compound	symmetry	case	functional	remark	result	experiment
hexagonal FeO₈Pt₃	P6₃mc	-	r²SCAN	-	square root of the c-axis mean-square displacement (MSD) of Fe at 298 K 0.072 angstrom; u_rms,⊥c(Fe, 298 K) 0.070 angstrom; square root of the c-axis mean-square displacement (MSD) of Pt at 298 K 0.068 angstrom; u_rms,⊥c(Pt, 298 K) 0.051 angstrom; square root of the c-axis mean-square displacement (MSD) of O at 298 K 0.082 angstrom; u_rms,⊥c(O, 298 K) 0.071 angstrom	-
triclinic Al₉B₂CrO₁₈	P1	-	r2SCAN+U	-	nearest-neighbour bond length d(B–O) 1.36 angstrom; nearest-neighbour bond length d(Al–O) 1.73 angstrom; nearest-neighbour bond length d(Cr–O) 1.94 angstrom	-
tetragonal O₉S₂Sb₂	P4₁2₁2	-	r²SCAN	-	phonon cutoff frequency 1221 cm-1; highest zone-centre LO frequency 1221 cm-1; DOS-weighted average phonon frequency ω_av 458 cm-1; θ_D (from mean phonon frequency) 879 K; largest gap in the vibrational density of states (VDOS) 195 cm-1; zero-point vibrational energy (ZPVE) 85.2 meV/atom	-
rhombohedral GaO₆SbZn₂	R3	-	r²SCAN	signs depend on the cell's orientation	bare electronic contribution to r13 -0.26 pm/V; bare electronic contribution to r51 -0.27 pm/V; bare electronic contribution to r11 -0.14 pm/V; bare electronic contribution to r22 -0.11 pm/V; bare electronic contribution to r33 0.04 pm/V; bare electronic contribution to r41 0.00 pm/V	-
orthorhombic Nd₂O₆W	P2₁2₁2₁	-	HSE	-	optical permittivity ε_opt 4.10; optical index n 2.03; refractive index anisotropy (Δn) 0.029; sub-bandgap reflectance 0.115; electronic polarisability 15.6 Å³ per formula unit	-
Cu2Ti3O8	C2/m	-	r2SCAN and HSE06	-	total (electronic + ionic) dielectric constant 38.5	-
monoclinic S₈V₅	C2/m	-	r2SCAN+U and PBEsol+U	-	total (electronic + ionic) dielectric constant 21.9	-
monoclinic Ga2S3	Cc	electrons	HSE06+SOC	-	S (300 K, doping 1e+18 cm⁻³) -327 uV/K; S (300 K, doping 1e+19 cm⁻³) -147 uV/K; S (300 K, doping 1e+20 cm⁻³) -46 uV/K	-
TlMnF4	C2/c	at 300 K	r2SCAN+U	-	lattice thermal conductivity (k_L) 0.86 W/(m K); κ_L (isotopically pure) 0.86 W/(m K); lattice thermal conductivity at a grain size of 100 nm 0.82 W/(m K); thermal diffusivity due to phonons 0.36 mm²/s; C_V/V 2.38 MJ/(m³ K); specific-heat-weighted anharmonic phonon linewidth in percent of frequency 7.7	-
trigonal CaGeIrO₆	P3̄1c	at 300 K	r²SCAN	-	50% quantile of the κ_L-weighted phonon frequency distribution for a 100 nm grain size 85 cm-1; 90% quantile of the κ_L-weighted phonon frequency distribution for a 100 nm grain size 175 cm-1	-
calcio-olivine (Ca₂O₄Si)	-	-	r²SCAN	-	wavenumber shift per unit pressure of the highest-lying mode 6.2 cm-1/GPa; Grüneisen constant of the highest-frequency vibration 0.64; lowest mode Grüneisen constant from 50 cm-1 upwards -2.5; bulk modulus 97 GPa	Ca2O4Si (P21/c): bulk modulus 103 GPa (powder)
orthorhombic CaO₄V₂	C222₁	-	HSE	-	optical permittivity ε_opt 4.93; optical index n 2.22; refractive index anisotropy (Δn) 0.161; sub-bandgap reflectance 0.144; electronic polarisability 10.0 Å³ per formula unit	-
double perovskite Ca₂InO₆Os	-	-	r²SCAN	without LO-TO splitting	highest-frequency Γ mode without LO–TO splitting 754 cm-1	-
orthorhombic AlS₃Y	Pnma	-	r²SCAN	-	c_v at 298 K 0.526 J/g·K	-
monoclinic P₂S₆Zn₂	C2/m	at 300 K	r2SCAN+rVV10	-	wavenumber below which vibrational modes carry 50% of the heat current 36 cm-1; wavenumber below which vibrational modes carry 90% of the heat current 110 cm-1	-
trigonal FrNbO₈V₂	P3̄m1	-	r2SCAN+U	-	cell volume per atom 19.1 Å³/atom	-
ZnBeS2	Cm	-	r²SCAN	-	square root of the a-axis mean-square displacement of S at 298 K 0.080 angstrom; RMS atomic displacement (S, b axis, 298 K) 0.080 angstrom; square root of the c-axis mean-square displacement (MSD) of S at 298 K 0.079 angstrom	-
rhombohedral NaS₂Tb	R3̄m	hole carriers	HSE	-	S (600 K, doping 1e+18 cm⁻³) 720 uV/K; S (600 K, doping 1e+19 cm⁻³) 522 uV/K; S (600 K, doping 1e+20 cm⁻³) 328 uV/K; S (600 K, doping 1e+21 cm⁻³) 150 uV/K	-
Hg3ZnS4	P-43m	holes	HSE06+SOC	-	S (600 K, doping 1e+18 cm⁻³) 687 uV/K; S (600 K, doping 1e+19 cm⁻³) 489 uV/K; S (600 K, doping 1e+20 cm⁻³) 293 uV/K; S (600 K, doping 1e+21 cm⁻³) 118 uV/K	-
sillimanite (Al2SiO5)	Pnma	at 300 K	r²SCAN	-	lattice thermal conductivity along the a axis 14 W/(m K); lattice thermal conductivity along the b axis 30 W/(m K); lattice thermal conductivity along the c axis 13 W/(m K)	thermal conductivity 9.1 W/(m K) (sillimanite, 293 K), thermal conductivity 9.1 W/(m K) (sillimanite, dense, approximate)
tetragonal AlInSe₄Zn	I4̄	conduction electrons	r2SCAN+SOC	-	highest power factor normalised by the relaxation time at 300 K 3.1 ×10¹⁰ W/(m K² s); highest power factor normalised by the relaxation time at 600 K 11 ×10¹⁰ W/(m K² s); highest power factor normalised by the relaxation time at 900 K 23 ×10¹⁰ W/(m K² s)	-
triclinic Nb₃O₂₄Y₁₁	P1	-	r²SCAN	-	heat of formation -3.68 eV per atom	-
hexagonal BaCF₂MnO₃	P6₃/m	-	r2SCAN+U	-	ΔE_hull 7 meV/atom; density 4.67 g/cm^3	-
orthorhombic S₅Sr₂TeZn	Cmc2₁	-	r²SCAN	-	average high-frequency dielectric constant ε_∞ 7.97	-